DFT results

| compound | symmetry | case | method | remark | bulk elastic modulus [GPa] | expt. |
|---|---|---|---|---|---|---|
| LaIrFeB2 (lanthanum iridium iron boride) | I-4m2, #119 | - | MACE-MPA-0 (machine-learned potential) | - | 108 | - |
| TaP (tantalum phosphide) | Fm-3m, #225 | - | r2SCAN | - | 194 | TaP (I41md): bulk modulus = 225 GPa (synchrotron XRD in a diamond anvil cell) |
| Ti5Sb (titanium antimonide) | Cmmm, #65 | - | MACE-MPA-0 (machine-learned potential) | doubtful: it relaxed to a cell whose proportions differ from the given one's by over 8% | 104 | - |
| AlCHf2 MAX phase | P63/mmc, #194 | - | PBEsol | - | 144 | - |
| Co3Cu3Al2 intermetallic | Amm2, #38 | - | PET-OMat-S (machine-learned potential) | - | 151 | - |
| Sr3MnFeO7 (strontium manganese iron oxide) | Cmcm, #63 | - | PBEsol | not the ground state | 136 | - |
| ReFe2Al intermetallic | F-43m, #216 | lattice fixed to that of MnFe2Al | PBEsol | - | 271 | - |
| In8Pb2AsP3 | Pm | - | r2SCAN | - | 51 | - |